According to optB88-vdW, Nb3C2 in P4/mbm has a density of states within about 0.2 eV of the Fermi energy of 0.439 states/eV per atom.
According to SCAN, Heusler TiFe2Sn in Fm-3m has a cell volume per atom of 13.4 A^3/atom. Experiment gives TiFe2Sn (Fm-3m) a volume of 13.96 Å³/atom (diffraction).
According to DFT-PBEsol, LaCd5 in P6/mmm (on the lattice of LaAg5) has a density of states within about 0.2 eV of the Fermi energy of 0.397 states/eV per atom, an isotropically averaged Drude plasma energy of 4.032 eV, an intraband plasma frequency ωp (E ∥ ab) of 3.815 eV, a ħω_p,c of 4.433 eV, an orientation-averaged ρλ product of 18.00 10⁻¹⁶ Ω m² and a ρ0λ within the basal plane of 20.72 10⁻¹⁶ Ω m².
According to DFT-r2SCAN, In2AlGaN3As in Cm (remark: without LO-TO splitting) has a highest-frequency Γ mode without LO–TO splitting of 576 cm⁻¹.